With r2SCAN, we obtain for substitutional Sn on the Nb site in WC-type NbN (on 1 of 18 sublattice sites) a near-Fermi-level density of states (DOS, window half-width ≈ 0.4 eV) of 0.238 states/eV per atom. Calculations on the (100) surface of CaPd2Zn2 in I4/mmm (4.1 Å film) with HSE06 (remark: doubtful: it includes the strain energy of another functional's geometry) yield a surface energy γ of 0.9 J m⁻². With vdW-DF-cx, we obtain for CuAgAl2S2Te2 in P1 a conduction-band effective mass of 0.15 m0. Calculations on a neutral Te vacancy (next to 1 Mo and 2 Ti) in Ti$_{2}$WMoTe$_{8}$ in #25 (24-atom cell, chemical potentials of the pure elements) with optB88-vdW (remark: doubtful: it includes the strain energy of another functional's geometry) yield a defect formation energy of 1.4 eV. With PET-OMAD-S (machine-learned potential), we obtain for SrAgCu in #187 (remark: without LO-TO splitting) a highest phonon wavenumber at q = 0 (without LO–TO splitting) of 171 cm^-1. With PBEsol, we obtain for a neutral Zn vacancy (next to 4 Te) in MgZn$_{3}$SeTe$_{3}$ in #8 (32-atom cell, chemical potentials of the pure elements) a defect formation energy of 2.3 eV. With r2SCAN, we obtain for Y$_{2}$CoMnO$_{6}$ (010) in #14 (slab thickness = 11.1 Å) (remark: doubtful) a surface energy γ of 1.5 J m⁻². Calculations on CoPt$_{3}$Cu$_{3}$ (11-20) in #160 (slab thickness = 4.0 Å) with PBEsol yield a surface energy γ of 2.2 J m⁻². Calculations on Pd substituting for Ag in Ca2AgSi3 in Fmmm (1 in 4) with rMS-RPBEl (remark: doubtful: it includes the strain energy of another functional's geometry) yield an energy of substitution of -1.2 eV. With mBJ, we obtain for substitutional Ag on the Mg site (site 1 of 2) in Mg$_{3}$MoN$_{4}$ in #31 (on 1 of 12 sublattice sites) a theoretical largest gap near E$_{F}$ of 2.275 eV and a theoretical electronic gap between occupied and empty levels of 0.597 eV. With HSE12s+SOC, we obtain for a sheet of Y2CI2 in P-3m1 (2 layers) a conduction-band effective mass of 0.35 m0. With r²SCAN+D3(BJ), we obtain for In$_{3}$GaTe$_{10}$ in #8 an atomic volume of 34 Å3/atom. Calculations on As substituting for Sn in Hf3Zr3MnSn2 in P-62m (25% As) with PBEsol yield a near-Fermi-level density of states (DOS, window half-width ≈ 0.4 eV) of 0.972 states/eV per atom. With HSE06, we obtain for a film with its surfaces parallel to the (11-20) planes of Sc$_{2}$AsSe (~10 Å thick ({110} of the parent cubic lattice)) a theoretical electronic band gap of 0.0 eV. Calculations on substitutional Pd on the Ru site in RuAl$_{2}$ in #139 (on 1 of 16 sublattice sites) with HSE06 yield a theoretical largest gap near E$_{F}$ of 0.369 eV and a theoretical electronic gap between occupied and empty levels of 0.369 eV. Measurements on undoped RuAl2 (Fddd) find a band gap of 0.3 eV (polycrystal, 95% dense, Arrhenius fit of resistivity above 500 K). Calculations on the (100) surface of Ag8Sn3 in C2/m (9.1 Å film) with HSE06 yield a theoretical electronic band gap of 0.0 eV. Calculations on ZrSbSe (100) in #71 (slab thickness = 3.8 Å) with PET-OMAD-S (machine-learned potential) yield a surface energy γ of 0.9 J m⁻². With r2SCAN, we obtain for MgB$_{4}$ (001) in #62 (slab thickness = 3.7 Å) an average nearest-neighbor distance ⟨d$_{NN}$⟩ of 1.804 angstrom, a film thickness (nucleus to nucleus) of 2.289 angstrom and a minimum distance between any two atoms of 1.659 angstrom. Calculations on CaPdGa$_{2}$Ge in #107 with PBEsol yield a near-Fermi-level density of states (DOS, window half-width ≈ 0.4 eV) of 0.325 states/eV per atom. Calculations on Ti$_{2}$HgBr$_{4}$ (010) in #12 (slab thickness = 8.6 Å) with PBEsol yield an electron work function of 4.0 eV. Calculations on a neutral Ti-on-Ni antisite defect in Ti$_{2}$WNi in #225 (supercell size: 32 atoms) with r2SCAN yield a near-Fermi-level density of states (DOS, window half-width ≈ 0.4 eV) of 0.695 states/eV per atom. With HSE06, we obtain for a neutral Zr vacancy (site 2 of 2) in Zr$_{4}$AlC$_{2}$Sb in #187 (supercell size: 32 atoms) a near-Fermi-level density of states (DOS, window half-width ≈ 0.4 eV) of 0.397 states/eV per atom. Calculations on TaAu$_{4}$ (110) in #139 (slab thickness = 8.2 Å) with HSE12s (remark: doubtful: it includes the strain energy of another functional's geometry) yield a surface energy γ of 1.4 J m⁻². Calculations on the (11-20) surface of BaLaNO in R3m (11.3 Å film) with PBEsol yield an ionization potential (IP) of 2.1 eV.